Calculated properties

With r2SCAN, we obtain for an orthorhombic Nb3TiO8(010) slab (Cmmm) (t_film = 10.4 Å) a surface energy γ of 0.84 J m⁻². With HSE06@PBE, we obtain for a wurtzite cadmium telluride(11-20) slab (P63mc) (t_film = 9.3 Å) a calculated electronic band gap of 2.20 eV. In the lab, CdTe (P63mc) shows a band gap of 1.47 eV (film, UV-Vis absorption). With r2SCAN, we obtain for a neutral Si-on-W antisite in TaWSi4 (C2/m) (36-atom cell, from the pure elements) a formation energy E_f of 4.21 eV. With HSE06@PBE, we obtain for a 2D slab of monoclinic WMo3S8 (Pm) (layer count 1) a CBM depth below vacuum of 3.64 eV. With PBE, we obtain for orthorhombic Pb5S4Se (Immm) a formation enthalpy of -0.55 eV atom⁻¹. Calculations on a rhombohedral SnCdTe2(11-20) slab (R-3m) (t_film = 8.9 Å) with optB86b-vdW yield a CBM depth below vacuum of 4.42 eV. With PET-OMAD-S (machine-learned potential), we obtain for a rhombohedral zinc silicon nitride(11-20) slab (R3m) (t_film = 7.7 Å) a surface energy γ of 1.21 J m⁻². With WC, we obtain for K2PtCl6-type rubidium hexachlorotitanate a formation enthalpy of -2.01 eV atom⁻¹. In experiments on it, the formation enthalpy is -1767 kJ/mol.